Computed values

fluorite-type PtGa2 (Fm-3m)
functional: PBE
mean nearest-neighbour distance: 2.602 angstrom
length of lattice vector a: 6.010 angstrom
⟨dNN⟩ (Ga site, 4-fold coordination): 2.602 angstrom
expt.: a = 5.92 Å (fluorite, 298 K)

monoclinic ordered Ge0.75Si0.25 (C2/m), +1.6% biaxial strain in the (100) plane
functional: GFN1-xTB (tight binding)
lowest optical phonon frequency at Γ (imaginary shown as negative): 72.65 cm-1

monoclinic ordered SnS0.5Se0.25Te0.25 (C2/m), +1% biaxial strain in the (100) plane
functional: r2SCAN
longest Te bond length in the first coordination shell: 3.139 angstrom
out-of-plane strain ε⊥ for the (100) orientation: -1.083 %

rhombohedral GaScO3 (R32)
functional: vdW-DF-cx
calculated VBM–CBM gap: 3.69 eV

trigonal GaAl2In9Te3Se9 (P31m), +2% biaxial strain in the (0001) plane
functional: PBE+D3(BJ)
out-of-plane strain ε⊥ for the (0001) orientation: -1.219 %

rhombohedral Ga2YLaO6 (R32)
functional: SCAN
remark: doubtful: it includes the strain energy of another functional's geometry
E_f: -3.00 eV/atom

hcp Ru (P63/mmc)
functional: r2SCAN
mean atomic volume: 13.5 A^3/atom
expt.: volume 13.55 Å³/atom (diffraction)

trigonal ZrSi5C3Ge3 (P3m1)
functional: PBEsol
ρ_calc: 4.580 g/cm^3
mean nearest-neighbour distance: 2.154 angstrom
length of lattice vector a: 3.057 angstrom
unit cell dimension c: 21.76 angstrom
⟨dNN⟩ (Zr site, 10-fold coordination): 2.972 angstrom

pyrite-type RuSe2
functional: PBE+D3(BJ)
length of lattice vector a: 5.937 angstrom
ρ_calc: 8.219 g/cm^3
mean nearest-neighbour distance: 2.469 angstrom
shortest interatomic distance involving Ru: 2.469 angstrom
expt.: a = 5.933 Å (pyrite), density 8.25 g/cm³ (pyrite)

tetragonal TiBa2O4 (I4/mmm)
functional: MACE-MPA-0 (machine-learned potential)
shear modulus (VRH average): 55.27 GPa
Hill-averaged Young's modulus: 141.5 GPa
C11: 179.5 GPa
C12: 68.02 GPa
C13: 71.07 GPa
C33: 183.9 GPa

cubic ZnCsF3 (Pm-3m)
functional: r2SCAN
E_f: -2.75 eV/atom

trigonal SnCdCu2O4 (P-3m1), at 4 GPa
functional: PBEsol
ΔV/V: -3.739 %

alpha-ZrNCl (Pmmn)
functional: vdW-DF2
hole effective mass (harmonic mean over directions): 0.740 m0

WRu3O8 (P2/m)
functional: PBEsol
E_f: -1.35 eV/atom

trigonal ordered Sc0.5In0.5N (P3m1)
functional: PBE
remark: doubtful
hole effective mass (harmonic mean over directions): 0.548 m0

LaTaO4 (P-4m2), on the lattice of YTaO4
functional: WC
calculated VBM–CBM gap: 1.72 eV